Computed values

HSE predicts that wurtzite CdS (#186) (at 4 GPa) has a calculated band gap of 2.1 eV. Measurements on CdS (greenockite, P63mc) at ambient pressure find a band gap of 2.4 eV. MS2 predicts that ceria (CeO2) (Fm-3m) (-1.5% biaxial strain in the (001) plane) has a volume of 13 Å³/atom. When unstrained CeO2 (Fm-3m) is measured, the volume is 13.19 Å³/atom (295 K, diffraction). SevenNet-0 (machine-learned potential) predicts that TiNbMoAl (#216) (on the lattice of TiNbMoRu) has a longitudinal speed of sound in a polycrystal of 5.465 km/s, a transverse speed of sound in a polycrystal of 1.744 km/s and an elastic Debye temperature of 235.3 K. GGA-PBEsol gives zinc-blende CdSe (F-43m) a volume of 28 Å³/atom. In experiments on CdSe (P63mc), the volume is 28.05 Å³/atom (diffraction). DFT-LDA gives NaSnAs (#186) a formation energy of -0.3 eV/atom. PET-OMAD-S (machine-learned potential) predicts that InAl2P2Sb (#119) has a shear modulus (Hill average) of 31.45 GPa, a Young's modulus (Hill average) of 81.24 GPa, an elastic constant C11 of 113.6 GPa, an elastic constant C12 of 30.17 GPa, an elastic constant C13 of 51.23 GPa and an elastic constant C33 of 92.49 GPa. RPBE predicts that 3C-SiC (+4.5% biaxial strain in the (110) plane) has a hole mass (harmonic mean over directions) of 0.487 m_e, an energy relative to the unstrained cell of 65.39 meV/atom and a mean in-plane stress, positive in tension of 20.27 GPa. As measured, unstrained SiC (3C, F-43m) has a hole mass of 0.45 m_e. rigid-ion Morse (force field) predicts that MgZnO2 (#123) (+1.6% biaxial strain in the (110) plane) has an energy relative to the unstrained cell of 4.595 meV/atom and a mean in-plane stress, positive in tension of 4.742 GPa. GGA-PBE gives NbC (#194) a density of states within about 0.2 eV of the Fermi level of 0.485 states/eV per atom. GGA-PBEsol predicts that AgPN2 (I-42d) has an elastic Debye temperature of 544.1 K. PBEsol+D3(BJ) predicts that Al2SeS (R3m) has a formation energy of -0.7 eV/atom. GGA-PBEsol predicts that pyrite-type RuS2 (Pa-3) (remark: without LO-TO splitting) has a highest zone-center phonon of 438 cm-1. PW91 gives AlNbC2 (#166) a calculated band gap of 0.0 eV. r²SCAN gives Hf3TiN4 (Pm-3m) a volume of 11 Å³/atom. HSE predicts that cubic AlP (-1.5% biaxial strain in the (001) plane) has a calculated band gap of 2.2 eV. In the lab, unstrained AlP (zincblende, F-43m) shows a band gap of 2.45 eV (298 K, indirect). GGA-PBEsol gives Ca3TlCd2 (#164) a volume of 27 Å³/atom.